According to PBEsol+SOC, Ti₂Ag (space group Cmmm) has a net magnetic moment μ of 0.24 Bohr magnetons per atom. At the LDA level, TlCrF₆ (space group R3̄) (+1.5% equibiaxial strain in (0001), other strain components zero) shows a net magnetic moment μ of 0.38 Bohr magnetons per atom. At the LDA level, β-MnB ((010) in-plane biaxial strain of +0.75%) shows a net magnetic moment μ of 0.87 Bohr magnetons per atom. As measured, unstrained MnB (Pnma) has a saturation moment per atom of 0.96 μB. According to r2SCAN-L, VPd3 (space group Pm-3m) (-1% biaxial strain in the (001) plane) has a net magnetic moment μ of 0.34 Bohr magnetons per atom. According to LDA, Fe₂Si (space group P3̄m1) (+0.8% axial strain in the [0001] direction) has a net magnetic moment μ of 0.64 Bohr magnetons per atom. According to HSE06, CoIr4Zn (space group P4/mmm) has a net magnetic moment μ of 0.18 Bohr magnetons per atom. According to r2SCAN, Co3P2O8 (space group P-1) (remark: doubtful: two programs disagree under PBEsol) has a net magnetic moment μ of 0.69 Bohr magnetons per atom. At the r2SCAN level, KLiVF6 (space group P312) shows a net magnetic moment μ of 0.11 Bohr magnetons per atom. At the HSE06 level, Mo₂VSe₂Te₄ (space group P3m1) (+2% equibiaxial strain in (0001), other strain components zero) shows a net magnetic moment μ of 0.12 Bohr magnetons per atom. At the r2SCAN level, CoCu₆ (space group R3̄m) shows a net magnetic moment μ of 0.25 Bohr magnetons per atom. At the OFR2 level, AgMnSi (space group P4/nmm) shows a net magnetic moment μ of 0.71 Bohr magnetons per atom. At the TM level, RuFe₂ZnC (space group P4/mmm) (at 10 GPa) shows a net magnetic moment μ of 0.78 Bohr magnetons per atom. According to SCAN, MnCoB₂ (space group Pmc2₁) (at 6 GPa) has a net magnetic moment μ of 0.56 Bohr magnetons per atom. Experimentally, Co0.5Mn0.5B (alloy, Pnma) at ambient pressure has a saturation moment per atom of 0.4245 μB (VSM). According to TM, AuCo₂Sn₂ (space group Pmma) has a net magnetic moment μ of 0.16 Bohr magnetons per atom. According to BEEF-vdW, Co2Cu2NiAg (space group Amm2) has a net magnetic moment μ of 0.65 Bohr magnetons per atom. At the LDA level, Ag₂NiPbO₄ (space group P2/m) (remark: not the ground state) shows a net magnetic moment μ of 0.24 Bohr magnetons per atom.